We ran HSE06@PBE on HfO2 (P42/nmc) (at 5 GPa) and found that its calculated band-gap energy is 6.46 eV. In experiments on HfO2 (monoclinic, P21/c) at ambient pressure, the band gap is 5.7 eV.

We ran DFT-PBEsol on hexagonal La₂MoN₂O₂ (P-6m2) (under 6 GPa pressure) and found that its volume per atom is 14.3 Å³ per atom.

When cubic tungstic oxide (WO₃) (Pm-3m) (+1.5% equibiaxial strain in (110), other strain components zero) is calculated with rVV10 (remark: doubtful), the hole eff. mass (directional harmonic avg.) is 1.790 m_e.

When pyrite-type CdSe₂ (+2% (001) biaxial strain) is calculated with DFT-PBEsol, the calculated band-gap energy is 0.50 eV.

When zinc-blende manganese mononitride (F-43m) (+1% (110) biaxial strain) is calculated with PET-OMat-S (machine-learned potential) (remark: without LO-TO splitting), the top zone-centre optical mode is 551 cm⁻¹.

We ran MACE-MPA-0 (machine-learned potential) on triclinic cadmium pyroborate (Cd₂B₂O₅) (P-1) and found that its volume per atom is 12.3 Å³ per atom. Experimentally, it has a volume of 11.68 Å³/atom (293 K, diffraction).

We ran revPBE on orthorhombic AgMo₂Pt (Pmm2) and found that its DOS within ~0.2 eV of E_F is 0.568 states/eV per atom.

We ran PBE0 on β′-molybdic oxide (P2₁/c) (+1% (001) biaxial strain) and found that its calculated lowest direct band-gap energy E_dir is 3.114 eV. Experimentally, MoO3 (orthorhombic alpha-MoO3, Pnma) has a smallest direct gap of 3.2 eV (nanostructure, diffuse reflectance spectroscopy).

We ran GFN1-xTB (tight binding) on GeSi7C8 (P3m1) and found that its effective mass of electrons is 0.55 m_e.

When trigonal ordered In₀.₅Ga₀.₅As (P3m1) (-0.75% (11-20) biaxial strain) is calculated with mBJ, the calculated lowest direct band-gap energy E_dir is 0.590 eV. In experiments on In0.5Ga0.5As (alloy, F-43m), the band gap is 0.72 eV (polycrystal, 300 K, direct, n = 5e16 to 2.5e18 cm-3, photoconductivity).

We ran DFT (LDA) on trigonal PtS₆Sn₂ (P-3m1) (remark: doubtful: it includes the strain energy of another functional's geometry) and found that its ΔE_f is -0.51 eV/atom.

We ran DFT (LDA) on ScGe2SbTe5 (P3m1) (-1.2% biaxial strain in the (0001) plane) (remark: doubtful: the gap is so narrow that the bands may be inverted) and found that its hole eff. mass (directional harmonic avg.) is 0.072 m_e.

When orthorhombic As₂Ga₃P (Imm2) (uniaxial strain ε = -0.75% along [001]) is calculated with PET-OMAD-S (machine-learned potential) (remark: without LO-TO splitting), the top zone-centre optical mode is 352 cm⁻¹.

When monoclinic Bi₄GeSe₈Sn (C2/m) is calculated with rVV10 (remark: doubtful: the gap is so narrow that the bands may be inverted), the hole eff. mass (directional harmonic avg.) is 0.159 m_e.

We ran DFT-r2SCAN on hexagonal Ge₂Pd₆Si (P-6) and found that its unit-cell edge length a is 6.610 Å, its lattice parameter c is 3.532 Å, its theoretical density is 10.09 g/cm^3, its average nearest-neighbor distance is 2.481 Å, its shortest Pd nearest-neighbour distance is 2.422 Å and its longest Pd–X distance (X = first-shell neighbor) is 2.995 Å.

We ran DFT-r2SCAN on M'-type lutetium orthotantalate and found that its volume per atom is 12.0 Å³ per atom. Measurements on it find a volume of 11.92 Å³/atom (diffraction).

When CeTi2Ga2Sb (P4mm) is calculated with DFT-PBEsol, the DOS within ~0.2 eV of E_F is 1.864 states/eV per atom, the spin polarization around the Fermi energy is 47.28 % and the maximum local spin moment is 0.691 Bohr magnetons.

We ran DFT-PBEsol on Ga2Se3 (R-3c) (on the lattice of Ga2S3) and found that its calculated band-gap energy is 0.21 eV. When unstrained Ga2Se3 (phase not stated) is measured, the band gap is 1.9 eV.

We ran DFT-PBEsol on zinc-blende GaSb (F-43m) (+3% uniaxial strain along [111]) (remark: without LO-TO splitting) and found that its top zone-centre optical mode is 216 cm⁻¹. As measured, GaSb (F-43m) has a highest zone-centre phonon of 226 cm⁻¹ (by Raman scattering, on a bulk sample).

We ran DFT-PBE on double perovskite La₂MgO₆Ti (uniaxial strain ε = +3% along [100]) and found that its ΔE vs. the undeformed cell is 7.291 meV atom⁻¹ and its uniaxial stress σ (positive in tension) is 6.397 GPa.

When trigonal ordered Si₁.₅Ge₀.₅C (P3m1) is calculated with DFT-PBE, the unit-cell edge length a is 3.254 Å, the lattice parameter c is 8.674 Å, the theoretical density is 3.776 g/cm^3 and the average nearest-neighbor distance is 1.980 Å.

We ran DFT (LDA) on tetragonal MgO₂Pb (P4mm) and found that its calculated band-gap energy is 1.59 eV.

We ran DFT-PBE on orthorhombic Hg₂SSn₂Te₃ (Pmmm) and found that its volume per atom is 29.4 Å³ per atom.

We ran DFT-PBEsol on monoclinic AuMnZr (C2/m) (-1% (010) biaxial strain) and found that its DOS within ~0.2 eV of E_F is 0.828 states/eV per atom, its spin polarization around the Fermi energy is 2.77 %, its maximum local spin moment is 3.099 Bohr magnetons, its ΔE vs. the undeformed cell is 1.503 meV atom⁻¹ and its mean biaxial stress (tension positive) is -1.209 GPa.

When orthorhombic BaO₆SrZr₂ (Pmm2) (+2.4% [001] uniaxial strain, lateral dimensions fixed) is calculated with DFT (LDA), the average nearest-neighbor distance is 2.187 Å, the shortest Zr nearest-neighbour distance is 2.030 Å and the longest Zr–X distance (X = first-shell neighbor) is 2.215 Å.

We ran DFT-r2SCAN on tetragonal CoRuSi₂ (P4/mmm) and found that its DOS within ~0.2 eV of E_F is 0.426 states/eV per atom.

We ran HSE06@PBE on monoclinic Al₃GaIn₂Sb₆ (Cm) and found that its calculated band-gap energy is 0.77 eV.

We ran DFT-PBE on PtAuIn2Ge2 (R-3m) (on the lattice of PtAuHg2Ge2) and found that its average nearest-neighbor distance is 2.732 Å and its average distance from the In site to its 7 nearest neighbors is 2.960 Å.

When orthorhombic GeO₆Si₂ (C222) (+1.6% (010) biaxial strain) is calculated with PET-OMAD-S (machine-learned potential), the volume per atom is 14.8 Å³ per atom.

When orthorhombic CdPb₃SeTe₃ (Amm2) ([010]–[100] shear strain: +3.6%) is calculated with DFT-PBEsol, the hole eff. mass (directional harmonic avg.) is 0.092 m_e, the ΔE vs. the undeformed cell is 1.689 meV atom⁻¹ and the shearing stress is 0.476 GPa.

We ran PET-OMat-S (machine-learned potential) on trigonal Mo₂ReS₈W (P3m1) (remark: doubtful: it includes the strain energy of another functional's geometry) and found that its ΔE_f is -0.70 eV/atom.

We ran DFT-PBE on orthorhombic AsGa₂InP₂ (Imm2) (uniaxial strain ε = +2.4% along [100]) and found that its volume per atom is 24.1 Å³ per atom.